DFT results

formula  space group  system  method  remark  result  lab value
BaFe2PAs  #107  -  PET-OMat-S (machine-learned potential)  -  arithmetic mean of the Voigt and Reuss shear moduli 44.82 GPa; modulus of elasticity (Hill average) 112.7 GPa; c11 141.1 GPa; c12 43.98 GPa; c13 48.85 GPa; c33 129.3 GPa  -
lanthanum zinc aluminum silicide LaZnAl2Si  #107  -  PBEsol  -  ab-plane ρ × λ 14.73 10⁻¹⁶ Ω m²; ρ × λ parallel to the c axis 9.557 10⁻¹⁶ Ω m²; polycrystalline Poisson's ratio ν (Hill average) 0.286; longitudinal wave velocity of the polycrystalline aggregate 5.365 km/s; transverse sound velocity v_t of the polycrystalline aggregate 2.935 km/s; Debye temperature from elastic constants 365.5 K  -
Pb2Ge2STe3  R3m  +3.6% biaxial strain in the (0001) plane  LDA  -  atomic volume 28.1 Å³/atom  -
OsN2  Pnnm  -  SCAN+rVV10  -  atomic volume 9.0 Å³/atom  -
barium tin oxide Ba2SnO4  #55  -  HSE12  -  CBM effective mass 0.40 m₀  -
Rb3ClI2  #164  -  PBEsol  without LO-TO splitting  highest phonon wavenumber at q = 0 (without LO–TO splitting) 121 cm⁻¹  -
strontium calcium phosphide SrCa2P2  #164  -  PET-OMAD-S+D3(BJ) (machine-learned potential)  -  frequency of the lowest Γ-point optical mode (negative values denote imaginary frequencies) 125.0 cm⁻¹; orientation-averaged phonon thermal conductivity at 300 K 4.463 W m-1 K-1; κ_lat ⊥ c at 300 K 4.457 W m-1 K-1; lattice contribution to the c-axis thermal conductivity at 300 K 4.474 W m-1 K-1; mean phonon thermal conductivity κ_ph at 300 K, excluding phonon-isotope scattering 4.483 W m-1 K-1  -
ordered Sn0.25Ge0.75  #63  -  BEEF-vdW  -  atomic volume 27.5 Å³/atom  -
magnesium silver gallium telluride Mg2AgGaTe4  #121  -  HISS  -  Debye temperature from elastic constants 192.3 K  -
LiYAuGa  F-43m  -  PBEsol  -  c44 52.89 GPa; polycrystalline Poisson's ratio ν (Hill average) 0.306; longitudinal wave velocity of the polycrystalline aggregate 4.069 km/s; transverse sound velocity v_t of the polycrystalline aggregate 2.151 km/s; Debye temperature from elastic constants 274.3 K  -
potassium zirconium ruthenium oxide K2ZrRuO6  #225  -  r2SCAN  doubtful: a missing or small moment may come from starting with too little spin, or none  electronic density of states near the Fermi level (within about 0.2 eV) 0.508 states/eV per atom  -
Rh-In compound RhIn2  #140  -  HSE03  -  atomic volume 20.2 Å³/atom  -
Ca3SbBrCl2  #123  -  PBEsol  -  atomic volume 29.9 Å³/atom  -
NaBSiS4  #82  -  PET-OMAD-S (machine-learned potential)  -  bulk modulus B_0 43 GPa  -
Al4N3P  #8  -  revTPSS  -  hole eff. mass (directional harmonic avg.) 0.397 m₀  -
V-Ni-Ga compound V4NiGa  #65  cell parameters taken from V4AuGa  HISS  doubtful: the cell isn't fully relaxed  electronic density of states near the Fermi level (within about 0.2 eV) 0.819 states/eV per atom  -
Gd2O2Se  #164  -  PBEsol  -  atomic volume 17.5 Å³/atom  volume = 17.81 Å³/atom (diffraction)
LaTi2Si4  I4/mmm  -  SOGGA  -  heat of formation -0.68 eV/atom  -
NaLiCdTiO4  I-4  -3% biaxial strain in the (001) plane  r2SCAN  -  frequency of the lowest Γ-point optical mode (negative values denote imaginary frequencies) 131.3 cm⁻¹; ε_∞ (isotropic average) 3.377; orientationally averaged refractive index in the long-wavelength limit 1.838; signed birefringence (n_ε − n_ω) 0.088  -
RbAu2PSe4  #23  -  MACE-MPA-0 (machine-learned potential)  without LO-TO splitting  highest phonon wavenumber at q = 0 (without LO–TO splitting) 349 cm⁻¹  -
titanium tantalum selenide TiTaSe  #129  -  r²SCAN+D3(BJ)  -  atomic volume 18.2 Å³/atom  -
NaCa2PO  #123  -  r2SCAN  -  volumetric mass density 2.645 g/cm^3; ⟨d_NN⟩ 2.441 Å; a-axis length 4.640 Å; c-axis lattice parameter 4.377 Å; average of the 12 shortest interatomic distances from the P site 3.220 Å  -
titanium platinum nickel germanide Ti2PtNiGe2  #160  uniaxial strain ε = +2% along [0001]  PBEsol  doubtful  static k value 27.0  -
tungsten aluminum carbide W2AlC  #194  -1.5% biaxial strain parallel to (10-10)  PBEsol  -  electronic density of states near the Fermi level (within about 0.2 eV) 0.575 states/eV per atom; strain energy E_s 7.718 meV per atom; average in-plane stress (tensile positive) -6.586 GPa  -